Computed values

Within r2SCAN, ZrTi5V2Mn4C2 (space group I-4m2, no. 119) is found to have a V/N of 14.2 Å³ per atom. Cr2Ru2O11 (space group R-3c) was studied in r2SCAN+U+rVV10, where its V/N equals 12.8 Å³ per atom. Within r2SCAN, Zr4TaB2 (space group Pmmn, no. 59) is found to have a V/N of 17.1 Å³ per atom. Mn3Se2S (space group P-3m1) was studied in r2SCAN+rVV10, where its V/N equals 18.7 Å³ per atom. CoMnSe3 (space group P1, no. 1) was studied in r2SCAN+rVV10, where its V/N equals 18.6 Å³ per atom. Within HSE06, Mn3WO6 (space group R-3, no. 148) is found to have a V/N of 11.9 Å³ per atom. In experiments on Mn3WO6 (R-3), the volume is 11.96 Å³/atom (diffraction). ZnScInSe4 (space group C2/c, no. 15) was studied in r2SCAN+rVV10, where its V/N equals 25.2 Å³ per atom. Mg2SnMoSe6 (space group P1, no. 1) was studied in r2SCAN+rVV10, where its V/N equals 23.6 Å³ per atom.